rev-vdW-DF2 gives (CF4)(ClF3) in Cm a theoretical band gap of 2.67 eV. PBE predicts that CdTlAs in P4/nmm has a calculated density of 7.93 g cm⁻³, a formation energy ΔEcp relative to the most competing phases of 12 meV/atom, a cohesive energy (E_coh) of 1.97 eV/atom and a D(EF) of 0.13 per eV per atom. r2SCAN, for the best-conducting or the mean polarisation predicts that CaGaSi in P6₃/mmc has a photon energy at which the interband ε2 reaches 1 for the best-conducting or the mean polarization of 0.70 eV. an independent-particle absorption spectrum (r2SCAN+rVV10, shifted to HSE06's gap) predicts that AgGaTeSe in I2₁2₁2₁ has a birefringence at a wavelength of 589 nm of 0.087, an index of refraction at 589 nm of 3.25 and a theoretical blueshift of the optical absorption onset from the electronic band gap of 0.09 eV. r2SCAN predicts that CsDy₂Cu₃S₅ in Cmc2₁ (remark: 4f moments left out) has a net spin moment of 0.00 μ_B/atom. PBE gives Y2MgGa2 in P4/mbm an E_form of -0.57 eV/atom. r2SCAN predicts that K₂Pb₂Nb₄O₁₃ in Amm2 has a net spin moment of 0.00 μ_B/atom. r2SCAN+rVV10 predicts that WO₂I₂·H₂O in Pmn2₁ has an E_form of -1.21 eV/atom. r2SCAN predicts that K₃TlF₄ in I4/mmm has a calculated density of 4.20 g cm⁻³ and a formation energy ΔEcp relative to the most competing phases of 15 meV/atom. r2SCAN+rVV10 predicts that tin telluride in Cmc2₁ has a V/N of 32.3 Å3/atom. Measurements on SnTe (Fm-3m) find a volume of 31.11 Å³/atom (diffraction). r2SCAN gives SrIrGe₃ in I4mm a V/N of 20.4 Å3/atom. optB86b-vdW predicts that PbBi₂Po₂S₂ in R3̄m has a calculated density of 8.49 g cm⁻³ and a formation energy ΔEcp relative to the most competing phases of -2 meV/atom. HSE06 gives KGeSiH in P3̄m1 a theoretical smallest direct gap of 2.22 eV. r2SCAN gives Rb₂LiVO₄ in Cmc2₁ a V/N of 16.9 Å3/atom. When it is measured, the volume is 17.05 Å³/atom (diffraction). r2SCAN+rVV10 gives half-Heusler TaIrSn an E_form of -0.61 eV/atom. r2SCAN gives RbAg3S2 in P-3m1 an electronic dielectric permittivity εel (r2SCAN meta-GGA) of 4.97. HSE06 predicts that GeIBr in F4̄3m has a theoretical smallest direct gap of 3.14 eV. rev-vdW-DF2 predicts that PdP₂Br₆ in R3̄ has a V/N of 28.7 Å3/atom. r2SCAN predicts that CaCdSn in P6̄2m has a photon-energy span of the hyperbolic band of 0.00 eV, a chroma C* of 3, a CIELAB lightness of 82, a CIELAB red–green component of 1, a b* (yellowness/blueness) of 3 and a solar absorptivity of a planar surface of 43 %. r2SCAN gives TiPd₃Zn₂H in P4/mmm a calculated density of 9.39 g cm⁻³, a formation energy ΔEcp relative to the most competing phases of 65 meV/atom, a cohesive energy (E_coh) of 3.71 eV/atom and a D(EF) of 0.42 per eV per atom. r2SCAN+rVV10 gives wurtzite MgSe in P63mc an effective mass of the large electron polaron of 0.243 m_e, a Fröhlich coupling constant for electrons of 0.71, an electron Fröhlich polaron binding energy E_pol of 30.7 meV, a dimensionless Fröhlich parameter α (holes) of 1.68, a large hole polaron binding energy of 73.6 meV and an average LO phonon energy of 43 meV. the learned potential PET-MAD, at its own relaxed structure and not DFT's predicts that Th2BrF in R3m has a MLIP-relaxed volume of 26.43 Å3/atom, a ML-potential energy of formation for structures optimised with the same potential of -1.797 eV/atom and a MLIP energy above competing phases (MLIP-relaxed structures) of 251 meV/atom. r2SCAN predicts that LiCu₂ in I4/mmm has a calculated density of 6.11 g cm⁻³, a formation energy ΔEcp relative to the most competing phases of 59 meV/atom, a cohesive energy (E_coh) of 3.10 eV/atom and a D(EF) of 0.28 per eV per atom. r2SCAN+rVV10 gives Ga₄SnS₄ in I4̄ a calculated density of 4.14 g cm⁻³, a formation energy ΔEcp relative to the most competing phases of 99 meV/atom and a cohesive energy (E_coh) of 3.69 eV/atom. HSE06 predicts that RbMg₄Sb₃ in P4/mmm has a theoretical smallest direct gap of 1.58 eV. r2SCAN predicts that CaMgZr₂N₄ in R3m has a high-frequency dielectric constant ε∞ of 7.55, a lowest zone-center optical phonon frequency of 66 cm⁻¹, a highest Γ-point phonon frequency including LO–TO splitting of 778 cm⁻¹, a lowest polar phonon frequency of 145 cm⁻¹ and a birefringence Δn at zero frequency of 3.45. r2SCAN predicts that Nb2BS in P63/mmc has a V/N of 14.2 Å3/atom. optB86b-vdW gives indium titanate in C2 a calculated density of 5.61 g cm⁻³. Experiment gives In2TiO5 (Pnma) a density of 6.28 g/cm³. r2SCAN+D4 gives AuICl₂ in R3m an E_form of -0.29 eV/atom. r2SCAN+rVV10 predicts that Zr3CdC in Cmcm has a V/N of 18.8 Å3/atom. r2SCAN gives Zr₄GaC₃ in R3̄m an E_form of -0.94 eV/atom. HSE06 predicts that Li₅NbSi₂O₉·H₂O in P1 has a theoretical band gap of 4.20 eV.